Calculated properties

Crystal	Space group	System	measured	Method	Remark	Result
Al3Co4Ge	Pmmm, #47	ε = -3% along [001], all other strain components zero	-	TASK	-	electronic density of states near the Fermi level (within about 0.2 eV) 0.365 states/eV per atom; spin polarization around the Fermi energy 61.33 %; largest local magnetic moment (spin contribution) 0.510 μB
Na3SiTe3	C2/m, #12	-	-	HSE06 hybrid DFT	-	calculated minimum direct band gap 2.324 eV
Al4Ag5	Immm, #71	biaxial ε_∥ = +1.2%, (010) plane	-	EAM (force field)	-	mean atomic volume 16.9 Å^3/atom
NiGeO3	R-3, #148	-	-	DFT (PBEsol)	-	total magnetic moment per atom 0.00 μB per atom
Pd2La3Ge4	C2/m, #12	uniaxial strain ε = -0.5% along [010]	-	r2SCAN meta-GGA	-	mean atomic volume 23.3 Å^3/atom
MgO	Pm-3m	at 16 GPa	MgO (Fm-3m) at ambient pressure: band gap 7.8 eV (direct)	DD-RSH-CAM	-	calculated minimum direct band gap 8.133 eV
W2Si3Ge	Amm2, #38	uniaxial strain ε = -2.4% along [100]	-	r2SCAN meta-GGA	-	longest Ge–neighbour distance in the first coordination sphere 2.657 angstrom; mean transverse normal strain 0.353 %
Ca3BaSe4	I4/mmm, #139	-	-	DFT (PBEsol)	-	enthalpy of formation -1.96 eV atom⁻¹
CdSbO2F	P21/m	+2% uniaxial strain along [010], other dimensions held	-	r2SCAN+D3(BJ)	-	hole eff. mass (directional harmonic avg.) 0.918 m0; strain energy per atom 2.842 meV/atom; axial stress under uniaxial loading (tensile positive) 3.262 GPa
SnS2	Fd-3m, #227	at a pressure of 2 GPa	-	DFT (PBEsol)	-	mean atomic volume 22.1 Å^3/atom
Sr5Ba	P4/mmm	-	-	r2SCAN-L	-	enthalpy of formation 0.01 eV atom⁻¹
ZnO	P3m1, #156	uniaxial strain ε = -1.2% along [11-20]	unstrained ZnO (P63mc): refractive index 2 (visible)	DFT (PBEsol)	-	E_onset (α = 10 μm⁻¹) 2.534 eV; reflectivity R(λ = 589 nm) 13.98 %; refractive index n (λ = 589 nm) 2.096; extinction coefficient at 589 nm 0.401; refractive index n (λ = 193 nm) 2.071; extinction coefficient at 193 nm 0.614
AuNi2Ti	P4/mmm, #123	-	-	SevenNet-0 (machine-learned potential)	without LO-TO splitting	top zone-centre optical mode 212 cm-1
HgBrI	Cmc21, #36	at a pressure of 4 GPa	HgBrI (alloy, Cmc21) at ambient pressure: band gap 2.7 eV (approximate absorption edge from UV-vis diffuse reflectance)	r2SCAN+D3(BJ)	-	calculated minimum direct band gap 1.544 eV
C8H12Cl4N4O2V2	P-1	at 0.5 GPa	-	r2SCAN+rVV10	-	largest local magnetic moment (spin contribution) 0.732 μB
SnSi6C3Ge4	Cm, #8	uniaxial strain ε = +1.5% along [100]	-	r2SCAN meta-GGA	-	electronic density of states near the Fermi level (within about 0.4 eV) 0.164 states/eV per atom
ZnSc2LuN	P4/mmm, #123	-	-	DFT (PBEsol)	without LO-TO splitting	top zone-centre optical mode 462 cm-1
PtNiCa2O6	P-3m1, #164	-	-	DFT (PBEsol)	doubtful	ε_s 23.2
SrLi2PH	Cmcm, #63	-	-	r2SCAN+rVV10	-	effective mass of electrons 0.83 m0
TaS2	P42/mnm, #136	-	TaS2 (P63/mmc): formation enthalpy -354 kJ/mol (powder, Kubaschewski's thermochemical tables)	HSE06 hybrid DFT	-	enthalpy of formation -0.97 eV atom⁻¹
AlAgMg2Te4	I-42m, #121	-1.5% biaxial strain in (100), no Poisson relaxation	-	evGW@r2SCAN	-	calculated minimum direct band gap 3.403 eV
CdSiF6	R-3, #148	-	-	r2SCAN meta-GGA	-	C33 78.23 GPa; C44 43.05 GPa; Poisson's ratio (Voigt–Reuss–Hill average) 0.198; v_L (polycrystal) 3.809 km/s; aggregate shear-wave velocity V_S 2.338 km/s; elastic Debye temperature θ_D 333.4 K
LiYBaTe3	P21/m, #11	in the unit cell of BaYLiSe3	-	evGW0@r2SCAN	-	calculated band gap 1.12 eV
WMo3S2Se6	P3m1	-	-	r2SCAN+rVV10	-	calculated minimum direct band gap 1.018 eV
SrHOF	P63mc, #186	-	-	HSE06 hybrid DFT	-	effective mass of electrons 0.50 m0
InFe5Mn2	I4/mmm, #139	in the unit cell of Mn2Fe5Al	-	HSE12	doubtful: the cell isn't fully relaxed	total magnetic moment per atom 2.78 μB per atom
Ni5Cr	P4/mmm, #123	-	-	mBEEF	-	electronic density of states near the Fermi level (within about 0.2 eV) 1.028 states/eV per atom; spin polarization around the Fermi energy -32.62 %; largest local magnetic moment (spin contribution) 0.832 μB
CsNpCuS3	Cmcm	-	-	r2SCAN meta-GGA	-	largest local magnetic moment (spin contribution) 3.167 μB
Hg3Cd3S4Te2	P3m1, #156	-	-	Stillinger-Weber (force field)	-	B_0 54 GPa
Al5LiIr6	Cmmm, #65	uniaxial strain ε = +0.5% along [001]	-	DFT (PBEsol)	-	electronic density of states near the Fermi level (within about 0.4 eV) 0.206 states/eV per atom; axial stress under uniaxial loading (tensile positive) 1.623 GPa
WCo4Rh4	Cm	-	-	HSE06 hybrid DFT	-	total magnetic moment per atom 1.02 μB per atom
GaTeS	P21/c, #14	-	-	DFT (PBEsol)	-	enthalpy of formation -0.38 eV atom⁻¹